First-principles data

We ran DFT (PBEsol) on Ra2AsI (R-3m, #166) and found that its me* is 0.44 m_0.
When CsAuMnTe2 (Cmme, #67) (in the CsAuHgTe2 lattice) is calculated with LMBJ, the magnetic moment is 1.00 Bohr magnetons per atom.
We ran MACE-MPA-0 (machine-learned potential) on V6PtZn (Pm-3, #200) and found that its ΔEf is -0.20 eV/atom.
We ran BLYP on Pd3FeAg2 (P4/mmm, #123) and found that its DOS near EF (about ±0.2 eV) is 0.711 states/eV per atom, its near-EF spin polarization is -57.28 % and its largest on-site spin moment is 3.166 μB.
When Cs2LiSb (F-43m, #216) is calculated with optB88-vdW, the ΔEf is -0.41 eV/atom.
We ran r2SCAN-L on ordered Sn0.5Ge0.5P (I-42d, #122) and found that its cell volume per atom is 22.9 A^3/atom.
When cubic ReO3 (at a pressure of 12 GPa) is calculated with HSE06 hybrid DFT, the cell volume per atom is 12.5 A^3/atom. When ReO3 (Pm-3m) at ambient pressure is measured, the volume is 13.02 Å³/atom (diffraction).
We ran DFT (PBEsol) on LaRhAs (I41md, #109) (-1.5% equibiaxial strain in (001)) and found that its calculated band gap is 0.00 eV.
We ran HSE06 hybrid DFT on Mg4CoNiO6 (C2/m) and found that its magnetic moment is 0.42 Bohr magnetons per atom.
When ordered Ba0.5Ca0.5ZnAl (P-3m1, #164) is calculated with DFT (PBEsol), the elastic tensor component C33 is 69.85 GPa, the elastic tensor component C44 is 23.14 GPa, the Poisson's ratio from the Hill-averaged bulk and shear moduli is 0.217, the aggregate compressional wave velocity VP is 4.581 km/s, the transverse elastic wave velocity in the polycrystal is 2.755 km/s and the elastic-constant Debye temperature TD is 312.9 K.
We ran DD-RSH-CAM on Cs2KRhH6 (Fm-3m, #225) and found that its calculated band gap is 5.66 eV.
We ran DFT-LDA on Zn2GaAl (C2/m) (remark: without LO-TO splitting) and found that its highest-frequency Γ mode without LO–TO splitting is 276 1/cm.
When MgPt6Si (P4/mmm, #123) is calculated with r2SCAN meta-GGA, the volumetric mass density is 17.13 g/cc, the average nearest-neighbor distance is 2.730 Å, the unit-cell edge length a is 3.900 Å, the unit-cell parameter c is 7.793 Å and the average of the 12 shortest interatomic distances from the Si site is 2.733 Å.
When K2YO6I (Fm-3m, #225) ((001) plane strained biaxially by +3%, remaining dimensions unchanged) is calculated with MACE-MPA-0 (machine-learned potential), the energy difference ΔE with respect to the unstrained lattice is 20.46 meV atom⁻¹ and the ⟨σ∥⟩ (tension positive) is 6.833 GPa.
We ran DFT (PBEsol) on LiAuO2 (Cmcm, #63) (remark: doubtful) and found that its hole conductivity effective mass (directional harmonic mean) is 1.898 m_0.
When MgZr3N (Pm-3m, #221) is calculated with DFT-LDA, the Poisson's ratio from the Hill-averaged bulk and shear moduli is 0.271, the aggregate compressional wave velocity VP is 6.476 km/s, the transverse elastic wave velocity in the polycrystal is 3.631 km/s and the elastic-constant Debye temperature TD is 462.9 K.